DFT results

According to rev-vdW-DF2, TiReS3Se in No. 156 (at 6 GPa) has a density of states within about 0.2 eV of the Fermi energy of 0.747 states/eV per atom. At the PBE level, YPt2Ga2 in I4/mmm (on the lattice of YPt2Si2) shows a density of states within about 0.2 eV of the Fermi energy of 0.625 states/eV per atom. At the PBEsol level, CrSe in P63/mmc (remark: not the ground state) shows a density of states within about 0.2 eV of the Fermi energy of 0.730 states/eV per atom, a mean carrier speed at the Fermi energy of 3.366 10⁵ m/s, an electron spin polarization in an energy window around EF of 43.89 % and a largest local spin magnetic moment μ_spin of 3.082 Bohr magnetons. Experimentally, it has an ordered moment of 2.9 μB (powder, for Cr, in the basal plane, neutron diffraction). At the RPBE level, SrZrFe4 in No. 216 (no spin) shows a density of states within about 0.2 eV of the Fermi energy of 2.286 states/eV per atom. At the PBE level, TiMo5 in P2/m shows a density of states within about 0.2 eV of the Fermi energy of 0.606 states/eV per atom. According to LAK, VTaO4 in No. 119 (-2% biaxial strain in the (110) plane) has a density of states within about 0.2 eV of the Fermi energy of 0.059 states/eV per atom, an electron spin polarization in an energy window around EF of 99.73 %, a largest local spin magnetic moment μ_spin of 1.876 Bohr magnetons, an E(ε) − E(0) of 8.047 meV atom⁻¹ and a mean in-plane stress (negative in compression) of -4.989 GPa. At the PBE+D4 level, Se in No. 12 (remark: doubtful: the k-mesh, or the interpolation on it, may be too coarse) shows a density of states within about 0.2 eV of the Fermi energy of 0.152 states/eV per atom and a mean carrier speed at the Fermi energy of 5.676 10⁵ m/s. At the PW91 level, Zr4PtZn in C2/m (-1% biaxial strain in the (001) plane) shows a density of states within about 0.2 eV of the Fermi energy of 0.690 states/eV per atom, an E(ε) − E(0) of 2.588 meV atom⁻¹ and a mean in-plane stress (negative in compression) of -2.115 GPa. According to PBEsol, W2PtNi in No. 47 has a density of states within about 0.2 eV of the Fermi energy of 0.798 states/eV per atom and a mean carrier speed at the Fermi energy of 3.557 10⁵ m/s. According to PBE+D3(BJ), MoPI in No. 187 (at 3 GPa) has a density of states within about 0.2 eV of the Fermi energy of 0.625 states/eV per atom. According to PBE, YZn5 in No. 191 (remark: doubtful) has a density of states within about 0.2 eV of the Fermi energy of 0.346 states/eV per atom. At the LDA+SOC level, a sheet of TiCl2 shows a density of states within about 0.2 eV of the Fermi energy of 0.708 states/eV per atom. According to LDA, NiSi in Pmmn (+2.4% uniaxial strain along [010]) has a density of states within about 0.2 eV of the Fermi energy of 0.262 states/eV per atom, a mean carrier speed at the Fermi energy of 5.723 10⁵ m/s, an E(ε) − E(0) of 1.335 meV atom⁻¹ and a uniaxial stress (tension positive) of 1.891 GPa. According to optB86b-vdW, TaWS4 in Cm has a density of states within about 0.2 eV of the Fermi energy of 0.417 states/eV per atom. According to PBEsol, PdNiGeSi in No. 31 has a density of states within about 0.2 eV of the Fermi energy of 0.259 states/eV per atom. According to PBE+D3(BJ), ReSSe in No. 164 (-1% biaxial strain in the (0001) plane) has a density of states within about 0.2 eV of the Fermi energy of 0.628 states/eV per atom and a mean in-plane stress (negative in compression) of -1.238 GPa. According to PBEsol, Pb2ZrNbO6 in No. 123 (+2% uniaxial strain along [001]) has a density of states within about 0.2 eV of the Fermi energy of 0.331 states/eV per atom, an E(ε) − E(0) of 4.333 meV atom⁻¹ and a uniaxial stress (tension positive) of 5.063 GPa. At the LDA level, CsCl-type AlSb shows a density of states within about 0.2 eV of the Fermi energy of 0.513 states/eV per atom. At the PBEsol level, CsCl-type LaMg (+1% biaxial strain in the (110) plane) shows a density of states within about 0.2 eV of the Fermi energy of 1.002 states/eV per atom, a mean carrier speed at the Fermi energy of 3.633 10⁵ m/s, an E(ε) − E(0) of 1.742 meV atom⁻¹ and a mean in-plane stress (negative in compression) of 0.834 GPa. According to PBE, Ti2Ru4IrAl3 in P4mm (remark: doubtful: the k-mesh, or the interpolation on it, may be too coarse) has a density of states within about 0.2 eV of the Fermi energy of 0.476 states/eV per atom. According to LDA, NbRu2Ti in Fm-3m (remark: doubtful) has a density of states within about 0.2 eV of the Fermi energy of 0.840 states/eV per atom. At the PBEsol level, Ag3Au3Sn2 in No. 187 shows a density of states within about 0.2 eV of the Fermi energy of 0.272 states/eV per atom. According to PBE+D3(BJ), CaSn in No. 63 has a density of states within about 0.2 eV of the Fermi energy of 0.471 states/eV per atom. According to vdW-DF-cx, Bi2RuFeO6 in No. 146 (+3% biaxial strain in the (0001) plane) has a density of states within about 0.2 eV of the Fermi energy of 0.591 states/eV per atom, an electron spin polarization in an energy window around EF of 27.12 % and a largest local spin magnetic moment μ_spin of 3.575 Bohr magnetons.